First-principles data

With r2SCAN+U+rVV10, we obtain for KVMoF6 in P4mm a formation enthalpy of -2.90 eV atom⁻¹.
With DFT-PBE, we obtain for CaMn2As2 in P-3m1, trigonal a formation enthalpy of -0.56 eV atom⁻¹.
Calculations on Sc3Ti2Ir3 in P63/mcm, hexagonal with DFT-r2SCAN yield a formation enthalpy of -0.86 eV atom⁻¹.
Calculations on LuCl2F in Immm, orthorhombic with optB86b-vdW yield a formation enthalpy of -3.00 eV atom⁻¹.
Calculations on YGaI in P-3m1 with r2SCAN+rVV10 yield a formation enthalpy of -1.23 eV atom⁻¹.
Calculations on SrAuTeF in P4/nmm with DFT-r2SCAN yield a formation enthalpy of -2.02 eV atom⁻¹.
Calculations on D03 V3Al with DFT-PBE yield a formation enthalpy of -0.13 eV atom⁻¹.
With r2SCAN+U, we obtain for MnO in P-6m2, hexagonal a formation enthalpy of -1.89 eV atom⁻¹. In experiments on MnO (Fm-3m), the formation enthalpy is -384.8 kJ/mol (298 K, Kubaschewski thermochemical tables).
Calculations on CsCo2Cl5 in P31m with r2SCAN+U+rVV10 yield a formation enthalpy of -1.36 eV atom⁻¹.
With r2SCAN+rVV10, we obtain for CsSnCl5 in P-1, triclinic a formation enthalpy of -1.63 eV atom⁻¹.
Calculations on PbMgO3 in R3c, rhombohedral with DFT-r2SCAN yield a formation enthalpy of -1.79 eV atom⁻¹.
With DFT-PBEsol, we obtain for L12 TaCo3 in Pm-3m a formation enthalpy of -0.28 eV atom⁻¹.
With r2SCAN+U, we obtain for Zn2FeTaO6 in R3, rhombohedral a formation enthalpy of -2.21 eV atom⁻¹.
Calculations on VBr2 in R-3m, rhombohedral with r2SCAN+rVV10 yield a formation enthalpy of -1.28 eV atom⁻¹. Measurements on VBr2 (CdI2 type, P-3m1) find a formation enthalpy of -83 kcal/mol, or -1.2 eV/atom (298 K).
With DFT-r2SCAN, we obtain for Mg2BN2(N3) in R-3m, rhombohedral a formation enthalpy of -0.61 eV atom⁻¹.
Calculations on LiMnInS3 in R3m, rhombohedral with DFT-r2SCAN yield a formation enthalpy of -1.09 eV atom⁻¹.
With DFT-PBE, we obtain for PrRu2Zn2B in P4/mmm, tetragonal a formation enthalpy of -0.35 eV atom⁻¹.
With r2SCANh, we obtain for PbMnO3 in P4mm, tetragonal a formation enthalpy of -1.56 eV atom⁻¹.
With DFT-PBE, we obtain for HfGa4 in P4/nmm, tetragonal a formation enthalpy of -0.29 eV atom⁻¹.
Calculations on Ca3TlGe in Cmcm with DFT-r2SCAN yield a formation enthalpy of -0.52 eV atom⁻¹.
Calculations on Hf2Mn3Al in P63/mmc with DFT-r2SCAN yield a formation enthalpy of -0.29 eV atom⁻¹.
Calculations on YCuSe2 in P21/c, monoclinic with r2SCAN+D4 yield a formation enthalpy of -1.43 eV atom⁻¹.
Calculations on ZrMnAl2 in P4/mmm, tetragonal (no spin) with DFT-r2SCAN yield a formation enthalpy of -0.15 eV atom⁻¹.
Calculations on LiSr2Rh in Fm-3m, cubic with DFT-r2SCAN yield a formation enthalpy of -0.06 eV atom⁻¹.